Simulation summary

| compound | symmetry | system | functional | result | expt. |
|---|---|---|---|---|---|
| Cd₂SeTe | P3m1 | Cl-on-Se substitution, site fraction 1/9 | r²SCAN | lattice parameter a 4.522 angstrom; lattice constant c 7.332 angstrom; mean distance between the dopant and its 4 nearest neighbours 2.893 angstrom; ΔV/V (per-atom volumes) 1.368 % | - |
| HfO₈Si₂Zr | I-4 | P-on-O substitution (site 1 of 2), site fraction 1/16 | GGA-PBE | lattice parameter a 4.859 angstrom; lattice constant c 10.81 angstrom; average distance from the dopant atom to the nearest neighboring atom 2.171 angstrom; ΔV/V (per-atom volumes) 6.109 % | - |
| AlIn₆ | C2/m | - | GGA-PBE | lattice parameter a 11.65 angstrom; cell length b 3.332 angstrom; lattice constant c 9.408 angstrom; ρ_calc 6.509 g/cc; avg. NN distance rNN 3.162 angstrom; interaxial angle β in the conventional cell 91.17 deg | - |
| AlBNP | P-6m2 | at a (0001) biaxial strain of +1.5%, indices referred to the ordered structure's axes | PBE+D3(BJ) | lattice parameter a 3.208 angstrom; lattice constant c 6.458 angstrom | - |
| Cd₅S₅SeZn | P3m1 | Cu-on-Cd substitution (site 2 of 5), site fraction 1/20 | r²SCAN | lattice parameter a 4.093 angstrom; lattice constant c 20.32 angstrom; mean distance between the dopant and its 4 nearest neighbours 2.330 angstrom; ΔV/V (per-atom volumes) -1.606 % | - |
| SiGe | Imm2 | under +1.2% of biaxial strain in the (110) plane | GGA-PBEsol | lattice parameter a 3.915 angstrom; cell length b 3.963 angstrom; lattice constant c 5.604 angstrom | - |
| S₂Se₂TaW | Pm | - | PBE+D3(BJ) | lattice parameter a 5.706 angstrom; cell length b 3.295 angstrom; lattice constant c 6.394 angstrom; ρ_calc 8.425 g/cc; avg. NN distance rNN 2.467 angstrom; interaxial angle β in the conventional cell 105.8 deg | - |
| Ag₃Mg | - | slab cut parallel to the (100) plane, ca. 8 Å thick | GGA-PBEsol | lattice parameter a 4.068 angstrom; cell length b 8.195 angstrom; avg. NN distance rNN 2.841 angstrom; height difference Δz between the highest and lowest atoms 6.142 angstrom | - |
| HfS₂Se₂Sn | Pm | - | PBE+D3(BJ) | lattice parameter a 5.968 angstrom; cell length b 3.684 angstrom; lattice constant c 6.527 angstrom; ρ_calc 6.010 g/cc; avg. NN distance rNN 2.583 angstrom; interaxial angle β in the conventional cell 91.15 deg | - |
| NiO | - | sheet | GGA-PBE | lattice parameter a 3.832 angstrom; avg. NN distance rNN 1.916 angstrom; height difference Δz between the highest and lowest atoms 0.032 angstrom; average nearest-neighbor distance around Ni (CN = 4) 1.916 angstrom | - |
| BaO₆SrTiZr | F-43m | Fe-on-Zr substitution, site fraction 1/4 | GGA-PBE | lattice parameter a 8.127 angstrom; mean distance between the dopant and its 6 nearest neighbours 1.964 angstrom; ΔV/V (per-atom volumes) -1.853 % | - |
| CdZn5Te6 | P1 | - | r²SCAN | lattice parameter a 4.370 angstrom; cell length b 7.584 angstrom; lattice constant c 11.58 angstrom | - |
| MoO₆W | P4mm | N-on-O substitution (next to 1 W), 16.7% N doping | GGA-PBEsol | lattice parameter a 5.325 angstrom; ΔV/V (per-atom volumes) 1.370 % | - |
| Hf₃S₃Se₅Zr | P3m1 | Ta-on-Hf substitution (site 3 of 3), site fraction 1/9 | PBE+D3(BJ) | lattice parameter a 3.648 angstrom; lattice constant c 23.81 angstrom; mean distance between the dopant and its 6 nearest neighbours 2.552 angstrom; ΔV/V (per-atom volumes) -1.441 % | - |
| marcasite-type FeSe₂ | - | Ir-on-Fe substitution, site fraction 1/8 | GGA-PBEsol | lattice parameter a 4.768 angstrom; cell length b 5.737 angstrom; lattice constant c 3.586 angstrom; mean distance between the dopant and its 6 nearest neighbours 2.449 angstrom; ΔV/V (per-atom volumes) 2.651 % | - |
| AlNbO4 | Cmmm | - | LDA | lattice parameter a 6.324 angstrom; cell length b 6.431 angstrom; lattice constant c 2.954 angstrom; ρ_calc 5.083 g/cc; avg. NN distance rNN 1.918 angstrom; minimum interatomic distance 1.910 angstrom | - |
| Pb₃S₄Sn | P4/mmm | - | r²SCAN | lattice parameter a 4.199 angstrom; lattice constant c 11.87 angstrom | - |
| GaInSe₂ | R3m | - | PBE+D3(BJ) | lattice parameter a 3.888 angstrom; lattice constant c 24.47 angstrom | - |
| N₆NbTi₅ | P-3m1 | C-on-N substitution (site 2 of 3), 4.17% C doping | r²SCAN | lattice parameter a 3.017 angstrom; lattice constant c 14.86 angstrom; mean distance between the dopant and its 6 nearest neighbours 2.106 angstrom; ΔV/V (per-atom volumes) 0.326 % | - |
| AuLaO2 | P63/mmc | Cd substituting for La, 25% Cd | GGA-PBEsol | lattice parameter a 3.799 angstrom; lattice constant c 11.74 angstrom; mean distance between the dopant and its 6 nearest neighbours 2.353 angstrom; ΔV/V (per-atom volumes) -3.381 % | - |
| HfMoN₄Ti₂ | P3m1 | Zr-on-Hf substitution, site fraction 1/4 | GGA-PBE | lattice parameter a 2.972 angstrom; lattice constant c 10.74 angstrom; mean distance between the dopant and its 6 nearest neighbours 2.268 angstrom; ΔV/V (per-atom volumes) 0.229 % | - |
| Sb₂SeTe₂ | R3m | - | PBE+D3(BJ) | lattice parameter a 4.193 angstrom; lattice constant c 29.09 angstrom; ρ_calc 6.496 g/cc; avg. NN distance rNN 2.953 angstrom; mean interlayer d-spacing 9.698 angstrom | - |
| orthorhombic O₃SrZr | Pnma | Ba-on-Sr substitution, site fraction 1/8 | GGA-PBEsol | lattice parameter a 5.825 angstrom; cell length b 8.189 angstrom; lattice constant c 5.788 angstrom; mean distance between the dopant and its 8 nearest neighbours 2.791 angstrom; ΔV/V (per-atom volumes) 0.998 % | - |
| As₂Fe | Pnnm | - | GGA-PBEsol | lattice parameter a 5.254 angstrom; cell length b 5.914 angstrom; lattice constant c 2.841 angstrom | a = 5.301, b = 5.986, c = 2.882 Å (diffraction, on the paper's own axes) |